{"formula": "Ba2Mn3As2O2", "sg": "I-4m2", "case": "uniaxially strained by -1% along [110]", "xc": "PBEsol", "lattice constant a [Å]": 4.030, "lattice constant c [Å]": 19.96, "density [g/cm³]": 6.365, "mean distance to the nearest neighbour [Å]": 2.368, "shortest distance from Ba to its first shell of neighbours [Å]": 2.723, "longest distance from Ba to its first shell of neighbours [Å]": 2.732}
{"formula": "TaVO5", "sg": "I4mm", "case": "8 GPa", "xc": "PBE", "lattice constant a [Å]": 5.087, "lattice constant c [Å]": 8.818, "density [g/cm³]": 4.540, "mean distance to the nearest neighbour [Å]": 1.777, "shortest distance from Ta to its first shell of neighbours [Å]": 1.846, "longest distance from Ta to its first shell of neighbours [Å]": 1.907}
{"formula": "LiLaMo2O8", "sg": "I-4", "case": "at 2 GPa", "xc": "PBEsol", "lattice constant a [Å]": 5.232, "lattice constant c [Å]": 11.17, "density [g/cm³]": 5.058, "mean distance to the nearest neighbour [Å]": 1.884, "shortest distance from O to its first shell of neighbours [Å]": 1.776, "longest distance from O to its first shell of neighbours [Å]": 1.782}
{"formula": "LaHO2", "sg": "P21/m", "case": "-1.5% biaxial strain in the (001) plane", "xc": "r2SCAN", "lattice constant a [Å]": 4.376, "lattice constant b [Å]": 3.876, "lattice constant c [Å]": 6.469, "density [g/cm³]": 5.432, "mean distance to the nearest neighbour [Å]": 1.675, "shortest distance from H to its first shell of neighbours [Å]": 0.967, "experimental value": "unstrained LaHO2 (monoclinic, P21/m): density = 5360 kg/m³"}
{"formula": "CaI2", "sg": "Pnnm", "case": "uniaxially strained by +0.8% along [010]", "xc": "PBEsol", "lattice constant a [Å]": 6.977, "lattice constant b [Å]": 7.543, "lattice constant c [Å]": 4.541, "density [g/cm³]": 4.084, "mean distance to the nearest neighbour [Å]": 3.088, "shortest distance from I to its first shell of neighbours [Å]": 3.088, "experimental value": "unstrained CaI2 (hexagonal, P-3m1): density = 3.96 g/cm³"}
{"formula": "GeSi2N4", "sg": "Pm", "case": "uniaxially strained by -2% along [001]", "xc": "PBE", "lattice constant a [Å]": 7.823, "lattice constant b [Å]": 3.003, "lattice constant c [Å]": 7.686, "density [g/cm³]": 3.883, "mean distance to the nearest neighbour [Å]": 1.759, "shortest distance from Si to its first shell of neighbours [Å]": 1.734}
{"formula": "CdAsTe3", "sg": "C2/m", "case": "-2% (001) biaxial strain", "xc": "PBE+D3(BJ)", "lattice constant a [Å]": 6.871, "lattice constant b [Å]": 11.95, "lattice constant c [Å]": 7.609, "density [g/cm³]": 6.349, "mean distance to the nearest neighbour [Å]": 2.645, "shortest distance from As to its first shell of neighbours [Å]": 2.545}
{"formula": "CuFeSe2", "sg": "P3m1", "xc": "PBE", "lattice constant a [Å]": 3.906, "lattice constant c [Å]": 6.525, "density [g/cm³]": 5.343, "mean distance to the nearest neighbour [Å]": 2.380, "experimental value": "CuFeSe2 (eskebornite, Pm-3m): density = 5.35 g/cm³ (directly measured)"}
{"formula": "MgCd2ZnO4", "sg": "Amm2", "case": "-1.2% (001) biaxial strain", "xc": "PBEsol", "lattice constant a [Å]": 3.330, "lattice constant b [Å]": 6.642, "lattice constant c [Å]": 9.969, "density [g/cm³]": 5.702, "mean distance to the nearest neighbour [Å]": 2.028, "shortest distance from O to its first shell of neighbours [Å]": 1.975}
{"formula": "ordered Sn0.5Ge0.5", "sg": "Cm", "case": "+1% (001) biaxial strain", "xc": "PBE", "lattice constant a [Å]": 6.236, "lattice constant b [Å]": 5.672, "lattice constant c [Å]": 10.97, "density [g/cm³]": 6.549, "mean distance to the nearest neighbour [Å]": 2.776, "shortest distance from Ge to its first shell of neighbours [Å]": 2.689}
{"formula": "Fe2Co3Ni3", "sg": "Pmmm", "case": "+4.5% biaxial strain in the (001) plane", "xc": "PBE", "lattice constant a [Å]": 3.679, "lattice constant b [Å]": 3.701, "lattice constant c [Å]": 6.751, "density [g/cm³]": 8.392, "mean distance to the nearest neighbour [Å]": 2.491, "shortest distance from Ni to its first shell of neighbours [Å]": 2.484}
{"formula": "Ti2CS2", "sg": "I4/mmm", "case": "-1% (001) biaxial strain", "xc": "PBE+D3(BJ)", "lattice constant a [Å]": 4.008, "density [g/cm³]": 3.475, "mean distance to the nearest neighbour [Å]": 2.211, "shortest distance from C to its first shell of neighbours [Å]": 2.004, "longest distance from C to its first shell of neighbours [Å]": 2.004, "strain normal to the (001) plane [%]": 1.109}
{"formula": "ordered EuGa0.5Al1.5", "sg": "R-3m", "case": "-2.25% (0001) biaxial strain", "xc": "PBEsol", "lattice constant a [Å]": 5.449, "lattice constant c [Å]": 13.96, "density [g/cm³]": 6.309, "mean distance to the nearest neighbour [Å]": 2.895, "shortest distance from Eu to its first shell of neighbours [Å]": 3.194, "longest distance from Eu to its first shell of neighbours [Å]": 3.550}
{"formula": "Sn3PbSe2Te2", "sg": "I4/mmm", "case": "+1.5% biaxial strain in the (001) plane", "xc": "LDA", "lattice constant a [Å]": 6.188, "density [g/cm³]": 6.949, "longest distance from Se to its first shell of neighbours [Å]": 3.094, "strain normal to the (001) plane [%]": -0.131}
{"formula": "BaPbAsI", "sg": "Pmm2", "xc": "PBE", "lattice constant a [Å]": 4.503, "lattice constant b [Å]": 5.456, "lattice constant c [Å]": 8.382, "density [g/cm³]": 4.405, "mean distance to the nearest neighbour [Å]": 3.063}
{"formula": "Ca3WO6", "sg": "R-3", "case": "-2% (0001) biaxial strain", "xc": "r2SCAN", "lattice constant a [Å]": 9.202, "lattice constant c [Å]": 11.24, "density [g/cm³]": 4.838, "mean distance to the nearest neighbour [Å]": 2.033, "shortest distance from W to its first shell of neighbours [Å]": 1.927, "longest distance from W to its first shell of neighbours [Å]": 1.936}
{"formula": "RbLiSO", "sg": "P3m1", "xc": "PBE", "lattice constant a [Å]": 4.628, "lattice constant c [Å]": 10.11, "density [g/cm³]": 2.488, "mean distance to the nearest neighbour [Å]": 2.130}
{"formula": "VNbO4", "sg": "Cmmm", "case": "uniaxially strained by -2.4% along [100]", "xc": "PBEsol", "lattice constant a [Å]": 6.411, "lattice constant b [Å]": 6.635, "lattice constant c [Å]": 3.000, "density [g/cm³]": 5.409, "mean distance to the nearest neighbour [Å]": 1.961, "shortest distance from V to its first shell of neighbours [Å]": 1.949}
{"formula": "Pb2SnSe3", "sg": "P-3m1", "case": "at 2 GPa", "xc": "PBE", "lattice constant a [Å]": 4.303, "lattice constant c [Å]": 10.55, "density [g/cm³]": 7.560, "mean distance to the nearest neighbour [Å]": 3.032}
{"formula": "CaIn2", "sg": "P63/mmc", "xc": "r2SCAN", "lattice constant a [Å]": 4.904, "lattice constant c [Å]": 7.811, "density [g/cm³]": 5.507, "mean distance to the nearest neighbour [Å]": 3.035, "shortest distance from Ca to its first shell of neighbours [Å]": 3.235, "longest distance from Ca to its first shell of neighbours [Å]": 3.905, "experimental value": "a = 4.9, c = 7.75 Å (CaIn2 type)"}
{"formula": "ZrMo3Se3Te5", "sg": "Pm", "case": "+1.5% (001) biaxial strain", "xc": "PBE+D3(BJ)", "lattice constant a [Å]": 6.486, "lattice constant b [Å]": 3.412, "lattice constant c [Å]": 12.79, "density [g/cm³]": 7.390, "mean distance to the nearest neighbour [Å]": 2.650, "shortest distance from Mo to its first shell of neighbours [Å]": 2.517}
{"formula": "MnFeNi6", "sg": "P4/mmm", "case": "-1% (001) biaxial strain", "xc": "PBEsol", "lattice constant a [Å]": 3.464, "lattice constant c [Å]": 7.082, "density [g/cm³]": 9.047, "mean distance to the nearest neighbour [Å]": 2.449, "shortest distance from Ni to its first shell of neighbours [Å]": 2.449, "longest distance from Ni to its first shell of neighbours [Å]": 2.495}
{"formula": "Zr6CoAlSb", "sg": "P-6", "xc": "PBEsol", "lattice constant a [Å]": 7.767, "lattice constant c [Å]": 3.465, "density [g/cm³]": 6.926, "mean distance to the nearest neighbour [Å]": 2.768}
{"formula": "tetragonal perovskite PbVO3", "case": "+1.5% (001) biaxial strain", "xc": "r2SCAN", "lattice constant a [Å]": 3.848, "lattice constant c [Å]": 4.583, "density [g/cm³]": 7.491, "mean distance to the nearest neighbour [Å]": 1.944, "shortest distance from O to its first shell of neighbours [Å]": 1.656, "longest distance from O to its first shell of neighbours [Å]": 1.998, "experimental value": "unstrained PbVO3 (P4mm): a = 3.798, c = 4.662 Å (single crystal, single-crystal X-ray diffraction)"}